HSEsol run on Sb2Te3, nanosheet, under an in-plane biaxial strain of -3% finished: computed bandgap energy = 1.08 eV
GGA-PBEsol run on tetragonal Cs2LiBiI6 (space group P4/mmm, #123) (remark: without LO-TO splitting) finished: maximum zone-center phonon frequency (no LO-TO splitting) = 189 cm⁻¹
GGA-PBEsol run on orthorhombic ordered Ta0.8Nb0.2N (space group Amm2, #38), -3% biaxial strain in (001), no Poisson relaxation (remark: doubtful) finished: mean density of states in a window of roughly ±0.2 eV centred on EF = 0.061 states/eV per atom
GGA-PBEsol run on orthorhombic Hf2NbVO8 (space group Cmm2, #35), -3% strain applied along the [100] axis (remark: doubtful) finished: mean density of states in a window of roughly ±0.4 eV centred on EF = 0.311 states/eV per atom, spin polarization near the Fermi level = 95.33 %, strain energy = 14.87 meV atom⁻¹
r²SCAN run on monoclinic ordered Hf0.4Ti0.6N (space group C2/m, #12), +2.25% strain applied along the [001] axis finished: atomic volume = 10.6 Å3/atom
GGA-PBE run on hexagonal CoPt2Cu (space group P-6m2, #187) finished: mean density of states in a window of roughly ±0.2 eV centred on EF = 1.033 states/eV per atom, avg. Fermi velocity vF = 3.536 10⁵ m/s, spin polarization near the Fermi level = -61.95 %, maximum site-projected spin moment = 1.939 μB
GGA-PBE run on tetragonal ordered Ge0.1Si0.9 (space group I-4m2, #119), under uniaxial strain of +1.6% in the [100] direction, other dimensions fixed finished: directional harmonic mean hole mass ⟨1/mh*⟩⁻¹ = 0.204 m_0
revTPSS run on Fe5Pt3 (space group Im-3m) (remark: doubtful: it includes the strain energy of another functional's geometry) finished: formation energy = -0.03 eV per atom
DFT-LDA run on trigonal ZrSi7C8 (space group P3m1, #156) (remark: without LO-TO splitting) finished: maximum zone-center phonon frequency (no LO-TO splitting) = 920 cm⁻¹
DFT-LDA run on β-quartz GeO2, at p = 6 GPa finished: atomic volume = 14.7 Å3/atom [experiment: GeO2 (P42/mnm) at ambient pressure: volume 9.23 Å³/atom (diffraction)]
PBE+D3 run on wurtzite InSb, at p = 3 GPa finished: atomic volume = 33.4 Å3/atom [experiment: InSb (F-43m) at ambient pressure: volume 33.85 Å³/atom (diffraction)]
GGA-PBEsol run on hexagonal MgZrInC (space group P-6m2, #187) finished: formation energy = -0.30 eV per atom
PBE+D3(BJ) run on rhombohedral Pt3Se4S2 (space group R3, #146), under biaxial strain of -2% in the (0001) plane finished: strain energy = 9.610 meV atom⁻¹, mean in-plane stress σ∥ (positive = tensile) = -4.086 GPa
PET-OMat-S (machine-learned potential) run on monoclinic LiFeS2 (space group C2/m, #12) (remark: not the ground state) finished: bulk elastic modulus = 81 GPa
r²SCAN run on orthorhombic Pb3SnTi2O9 (space group Cmmm, #65), at p = 3 GPa finished: longest Sn bond length in the first coordination shell = 2.046 Å, change in cell volume = -1.612 %
r²SCAN run on orthorhombic W3Re (space group Immm, #71), +3% strain applied along the [001] axis finished: mean density of states in a window of roughly ±0.2 eV centred on EF = 0.590 states/eV per atom, avg. Fermi velocity vF = 6.414 10⁵ m/s, strain energy = 18.34 meV atom⁻¹, σ (uniaxial, tension positive) = 12.39 GPa
vdW-DF2 run on PdCl2 (space group C2/m) (remark: doubtful: it relaxed to a cell whose proportions differ from the given one's by over 8%) finished: atomic volume = 26.1 Å3/atom [experiment: PdCl2 (Pnnm): volume 23.33 Å³/atom (diffraction)]
GGA-PBE run on ferrite (Fe) finished: net spin moment = 2.19 μB per atom [experiment: saturation moment per atom 2.216 μB (extrapolated to 0 K)]
GGA-PBE run on monoclinic InGa5N6 (space group Cm, #8) finished: atomic volume = 12.4 Å3/atom
AM05 run on WZ InP finished: computed bandgap energy = 0.49 eV [experiment: InP (P63mc): band gap 1.42 eV (nanostructure, 300 K, photoluminescence)]
GGA-PBE run on cubic double perovskite ScPb2SbO6 finished: crystal density = 8.247 g/cm³, average nearest-neighbor distance = 2.182 Å, a-axis lattice constant = 8.170 Å, average nearest-neighbor distance at the 6-coordinate Sb site = 1.992 Å [experiment: a = 8.105 Å (double perovskite)]
GGA-PBEsol run on orthorhombic K3TaNb2O9 (space group Amm2, #38), under biaxial strain of +1.5% in the (100) plane (remark: doubtful) finished: directional harmonic mean hole mass ⟨1/mh*⟩⁻¹ = 1.626 m_0
rSCAN run on Bi2InSbTe6, nanosheet, under an in-plane biaxial strain of +2% (remark: doubtful) finished: CBM depth below vacuum = 4.68 eV
GGA-PBEsol run on rhombohedral SrCaNCl (space group R3m, #160), +3.6% biaxial strain in (0001), no Poisson relaxation finished: strain energy = 23.34 meV atom⁻¹, mean in-plane stress σ∥ (positive = tensile) = 4.706 GPa